Mn4Ta2O9 [P-3c1] by r²SCAN -> bulk modulus 160 GPa [measured: bulk modulus = 153.3 GPa (powder, high-pressure synchrotron XRD)]
Ba4Ge2O [P2_1/m] by r2SCAN+rVV10 -> magnetic moment 0.0 μB/atom
BaRhZn3 [Imma], (010) surface by r2SCAN+rVV10 -> work function 2.6 eV
Cd24Be7GaSe32 [P-43m] by r2SCAN+rVV10 (remark: the magnetic order is undecided) -> magnetic moment 0.0 μB/atom
In31RhTe16S32 [P1] by r2SCAN+rVV10 -> volume 31 Å³/atom
Li2SrGeS4 [I-42m] by HSE06 -> volume 21 Å³/atom [measured: volume = 20.73 Å³/atom (293 K, diffraction)]
MgNiAl4 (021) surface [Cmcm], spin polarisation off by r²SCAN -> work function 4.0 eV
GdZrNi2As2 [P-3m1] by r²SCAN -> magnetic moment 1.2 μB/atom
AgZnGaTe3 [Cm] by HSE06 -> calculated least direct gap 0.98 eV, calculated band gap with spin-orbit coupling 0.83 eV
TiAs2O7 [C2/c] by r2SCAN+rVV10 -> formation energy -1.9 eV/atom
CaNiSi2 [Cmcm] by r²SCAN -> shear modulus 59 GPa, Young's modulus 149 GPa
LaCu3Ge [Cmcm] by r2SCAN+rVV10 -> density 7.66 g/cm³, energy above competing phases 100 meV/atom, cohesive energy 4.48 eV/atom, states at Fermi level 0.43 per eV per atom
Bi3NbO7 [C222_1] by r2SCAN+rVV10 -> formation energy -1.9 eV/atom
Zn2Fe(PO4)2 [P-3] by r2SCAN+U -> calculated least direct gap 3.12 eV
Ag2Te4O11 [P-1] by r²SCAN -> depth of the self-trapped hole's level 1.36 eV, hole self-trapping energy 0.66 eV, depth of the level of a hole self-trapped on O 0.00 eV
chalcopyrite ZnGeP2 [I-42d] by r²SCAN -> density 4.17 g/cm³, energy above competing phases -42 meV/atom, cohesive energy 3.32 eV/atom [measured: density = 4.17 g/cm³ (chalcopyrite)]